| formula | symmetry | case | experimental value | theory | remark | result |
|---|---|---|---|---|---|---|
| Al6PSb3As2 | Pm | - | - | r²SCAN | - | volume 26 Å³ per atom |
| HfSnSe4 | P-3m1 | Cl substituting for Se (next to 3 Hf), 1 in 16 | - | HSE | doubtful | net spin moment of the cell 0.500 μB; largest spin moment on one atom 0.064 μB |
| Tl$_{8}$SeS$_{4}$Te$_{3}$ | Cmm2, no. 35 | neutral Se on the S site (site 1 of 3), vs. pure elements, 32 atoms/cell | - | PET-OMat-S (machine-learned potential) | - | formation energy -0.1 eV |
| RuGe$_{2}$ | - | (111) film, around 14 Å in thickness | - | LDA (VWN) | - | density of states within about 0.2 eV of the Fermi level 0.638 states/eV per atom |
| HfTiVN$_{3}$ | Imm2, no. 44 | (010) surface, 8.7 Å slab | - | optB88-vdW | - | work function 3.0 eV |
| GaAl3O6 | R3 | neutral Ga vacancy, 40-atom cell | GaAl3O6 (alloy, R-3c): band gap 7.88 eV (film, XPS energy-loss onset) | DFT-LDA | - | calculated widest gap near the Fermi level 4.554 eV; calculated gap between filled and empty levels 0.000 eV |
| Au$_{2}$AgSn$_{3}$ | P-6m2, no. 187 | - | - | MACE-MPA-0 (machine-learned potential) | - | bulk modulus 63 GPa |
| Ta$_{3}$VO$_{8}$ | Cmmm, no. 65 | neutral O vacancy (site 1 of 3), calculated in a cell of 24 atoms | - | GGA-PBE | - | mean outward shift of the defect site's first shell of neighbours -0.176 Å; largest shift of a host atom 0.212 Å |
| SrCuO$_{2}$ | Cmcm, no. 63 | P substitutional on O (3-fold site), 25% P doping | - | GGA-PBE | - | density of states within about 0.4 eV of the Fermi level 0.276 states/eV per atom |
| FeB-type hafnium monosilicide | - | - | a = 6.889, b = 3.772, c = 5.223 Å (diffraction, on the paper's own axes), density 10.28 g/cm³ (X-ray) | GGA-PBE | - | lattice constant a 6.906 Å; lattice constant b 3.793 Å; lattice constant c 5.249 Å; density 9.977 g/cm³; mean distance to the nearest neighbour 2.592 Å; shortest distance between two atoms 2.472 Å |
| In$_{2}$AsP | P-4m2, no. 115 | - | - | WC | doubtful: it includes the strain energy of another functional's geometry | energy of mixing from InP and InAs in the F-43m structure 6.579 meV/atom |
| CrSi$_{2}$ (chromium disilicide) | I4/mmm, no. 139 | (110) surface, 6.5 Å slab | CrSi2 (P6222): work function 3.9 eV (approximate mid-value of reported values) | PW91 | doubtful | work function 4.2 eV |